Simulation summary

Mg2VO3 (P-3m1) by hybrid DFT (HSE06) → largest atomic moment 2.17 μB, magnetisation 0.00 T, lead of parallel spins over the best other order -284 meV per magnetic atom
K2NiF4-type Ca2SiO4 (I4/mmm), interstitial Be by the study of a defect (r2SCAN, against HSE06's band edges) → defect's formation energy in mid-gap, under the growth that favours it 3.09 eV, interstitial's formation energy in mid-gap, from its element 2.23 eV
Hf₇HgSrO₁₆ (No. 146) by PBE0 → volume 12 Å³/atom
PbLi₂GeS₄ (No. 121), (110) slab by DFT (r2SCAN) → surface energy 0.5 J/m2
GaV3O9 (C2/c) by HSE06 with spin-orbit coupling where it matters, over all directions → mean electron effective mass 4.07 m_e
AlHg₂CuS₄ (No. 82) by DFT (r2SCAN) → binding energy of a hydrogen-like donor 6.0 meV, orbital radius of a hydrogen-like donor 74.3 Å, static permittivity that screens a point charge 16.2
ZrO2 (Pca21) by G0W0 with the Bethe-Salpeter equation (from r2SCAN) → energy of the lowest direct exciton by G0W0 and the Bethe-Salpeter equation 5.38 eV, calculated binding energy of the exciton that the optical gap counts 0.59 eV
CoFeZr (No. 74) by DFT (r2SCAN) → net magnetic moment 0.9 μB/atom
anti-Th3P4-type Nd₄Sb₃ by r2SCAN+rVV10 (remark: 4f moments left out) → net magnetic moment 0.0 μB/atom
BeZn₃Se₄ (No. 215) by hybrid DFT (HSE06) → formation energy -0.9 eV/atom
ScFe2 (Fd-3m) by DFT (r2SCAN) → volume 15 Å³/atom; vs observed: volume 14.53 Å³/atom (diffraction)
Y2InSn3 (Cmmm) by r2SCAN+rVV10 → net magnetic moment 0.0 μB/atom
TaZr₃C₂N₂ (No. 166), (01-18) slab by the study of adsorption in HSE06 (starting from r2SCAN's structures) → adsorption energy of O by HSE06 -0.568 eV
Al₃TcY₂ (No. 194) by DFT (r2SCAN) → formation energy -0.6 eV/atom
Zr₅Ge₄ (No. 92), (100) slab by DFT (r2SCAN) → work function 4.0 eV
LiInC₂O₆ (No. 148) by DFT (r2SCAN) → net magnetic moment 0.0 μB/atom
BaSiN₂ (No. 64) by DFT (r2SCAN) → density 5.27 g/cm³, energy above competing phases -133 meV/atom, cohesive energy 5.44 eV/atom
ZnNa₆O₄ (No. 186) by r2SCAN+rVV10 → formation energy -1.5 eV/atom
Ge₃As₂P (No. 12) by DFT (r2SCAN) → volume 24 Å³/atom
V₁₆InBi₁₅O₆₄ (No. 119) by DFT (r2SCAN) → density 6.21 g/cm³, energy above competing phases 8 meV/atom, cohesive energy 5.17 eV/atom
AlMg₈Sb₇F₄₀ (No. 1) by DFT (r2SCAN) → net magnetic moment 0.0 μB/atom
P₄O₆ (No. 217), (110) slab by r2SCAN+rVV10 → surface energy 0.1 J/m2
Ti₂CN (No. 166), (10-14) slab by DFT (r2SCAN) (remark: on (10−14), O next to Ti, H to C) → energy of H2O's fragments side by side in r2SCAN -0.61 eV
InRh₄Ti₄Sb₃ (No. 215) by DFT (r2SCAN) → formation energy -0.8 eV/atom